When ordered Sc₀.₅In₀.₅N [C2/m, monoclinic] is calculated with r²SCAN, the E_f is -1.04 eV atom⁻¹. When Al₆Se₇ [P2₁/m, monoclinic] is calculated with AM05 (remark: doubtful: it includes the strain energy of another functional's geometry), the E_f is -0.60 eV atom⁻¹. When Sc2Ru3Pd3C2 [P-4m2] is calculated with revPBE, the E_f is -0.27 eV atom⁻¹. When Fe2CoMn [P4/mmm] is calculated with GGA-PBEsol, the E_f is 0.06 eV atom⁻¹. We ran GGA-PBEsol on NaZnHF₂ [Pmmm, orthorhombic] and found that its E_f is -1.66 eV atom⁻¹. When Au₂PbGeSe₄ [I4̄, tetragonal] is calculated with GGA-PBEsol, the E_f is -0.08 eV atom⁻¹. When Ni₄AuCuSn₂ [R3̄m, rhombohedral] is calculated with PET-OMat-S (machine-learned potential), the E_f is -0.12 eV atom⁻¹. We ran WC on Pb₂NbSnO₆ [I4/m, tetragonal] and found that its E_f is -1.85 eV atom⁻¹. We ran r²SCAN on NaAgClBr [R3m] and found that its E_f is -1.28 eV atom⁻¹. When CaAg₃ [I4/mmm, tetragonal] is calculated with PET-MAD-S 1.6 (machine-learned potential), the E_f is -0.17 eV atom⁻¹. We ran MS2 on SrPt2As2 [P4/nmm] (remark: doubtful: it includes the strain energy of another functional's geometry) and found that its E_f is -0.77 eV atom⁻¹. We ran r²SCAN on W₃Si [P4₂/nbc, tetragonal] and found that its E_f is -0.05 eV atom⁻¹. We ran PET-OMat-S (machine-learned potential) on InB3N2P2 [P3m1] and found that its E_f is -0.04 eV atom⁻¹. We ran r2SCAN+D3(BJ) on AlB7P8 [Pmm2] and found that its E_f is 0.01 eV atom⁻¹. We ran SevenNet-l3i5 (machine-learned potential) on SrPbHf2O6 [I-42m] and found that its E_f is -2.98 eV atom⁻¹. We ran GGA-PBE on Na₂Co₃Au [P6₃/mmc, hexagonal] and found that its E_f is 0.28 eV atom⁻¹. We ran PET-OMAD-S (machine-learned potential) on ordered LaScGe₀.₅Si₀.₅ [I4mm, tetragonal] and found that its E_f is -0.66 eV atom⁻¹. When SrZrO₃ [Amm2, orthorhombic] is calculated with LAK, the E_f is -3.62 eV atom⁻¹. As measured, SrZrO3 (Pnma) has a formation enthalpy of -1767.3 kJ/mol (298 K). When ordered Sn₀.₂Si₀.₈C [I4̄, tetragonal] is calculated with MS2 (remark: doubtful: it includes the strain energy of another functional's geometry), the E_f is -0.04 eV atom⁻¹. We ran optB88-vdW on Ti4Se5Te3 [Pm] (remark: doubtful: it includes the strain energy of another functional's geometry) and found that its E_f is -0.87 eV atom⁻¹. When ordered ZnS₀.₅Se₀.₅ [R3m, rhombohedral] is calculated with PET-OMat-S (machine-learned potential), the E_f is -0.75 eV atom⁻¹. We ran MACE-MPA-0 (machine-learned potential) on Re₃P [I4̄2m, tetragonal] and found that its E_f is -0.09 eV atom⁻¹. We ran GGA-PBE on Li₄YTaO₆ [C2, monoclinic] and found that its E_f is -2.69 eV atom⁻¹. When MgSiAs₂ [Pna2₁, orthorhombic] is calculated with GGA-PBE (remark: doubtful: it includes the strain energy of another functional's geometry), the E_f is -0.31 eV atom⁻¹. When Ge4S2SeTe [Pm] is calculated with LDA, the E_f is -0.23 eV atom⁻¹. When B₄AlSb₅ [Imm2, orthorhombic] is calculated with optB88-vdW (remark: doubtful: it includes the strain energy of another functional's geometry), the E_f is 0.35 eV atom⁻¹. We ran r²SCAN on ordered W₀.₂₅Mo₀.₇₅S₀.₂₅Se₁.₇₅ [P3m1, trigonal] (remark: doubtful: it includes the strain energy of another functional's geometry) and found that its E_f is -0.74 eV atom⁻¹. When PtSi [P6₃mc, hexagonal] is calculated with SCAN (remark: doubtful: it includes the strain energy of another functional's geometry), the E_f is -0.50 eV atom⁻¹. Experimentally, PtSi (Pnma) has a formation enthalpy of -120 kJ/mol, or -0.62 eV/atom (298.15 K). We ran PBE+U on SrCrBO4 [Ccc2] and found that its E_f is -2.73 eV atom⁻¹. When Ti₂PdZn [P4/mmm, tetragonal] is calculated with rVV10, the E_f is -0.32 eV atom⁻¹. We ran PET-MAD-S 1.6 (machine-learned potential) on ScZn₂Te₃Cl [P6̄m2, hexagonal] and found that its E_f is -0.71 eV atom⁻¹. We ran PBE+D3(BJ) on Na2ZnSnO4 [P1] (remark: doubtful: it includes the strain energy of another functional's geometry) and found that its E_f is -1.71 eV atom⁻¹.